DFT results

Si, 10 GPa by PBE => volume 18.7 Å³/atom [lab value: Si (Fd-3m) at ambient pressure: volume 20.02 Å³/atom (298 K, diffraction)]
NiAs-type MnSe in P6₃/mmc, No. 194 by PBE => volume 19.1 Å³/atom [lab value: MnSe (P63mc): volume 24.70 Å³/atom (diffraction)]
Na₂HPO₄ in P2₁, No. 4, -1% axial strain in the [010] direction by r²SCAN => volume 11.1 Å³/atom
Ga₂InBAs₄ in Pm, No. 6 by PBEsol => volume 21.5 Å³/atom
titanium oxide (TiO₂) in P6₂22, No. 180 by GFN1-xTB (tight binding) => volume 17.0 Å³/atom [lab value: TiO2 (P42/mnm): volume 10.41 Å³/atom (diffraction)]
hafnium platinum sulfide (HfPtS₄) in P2/m, No. 10 by PBE+D3(BJ) => volume 19.7 Å³/atom
MoSTe in R3m, +2% uniaxial strain along [1-100] by optB86b-vdW => volume 21.2 Å³/atom
W₂S₃Se in P3̄m1, No. 164, P3̄m1 atomic arrangement with 20% mixed pairs by PBE+D3(BJ) => volume 18.0 Å³/atom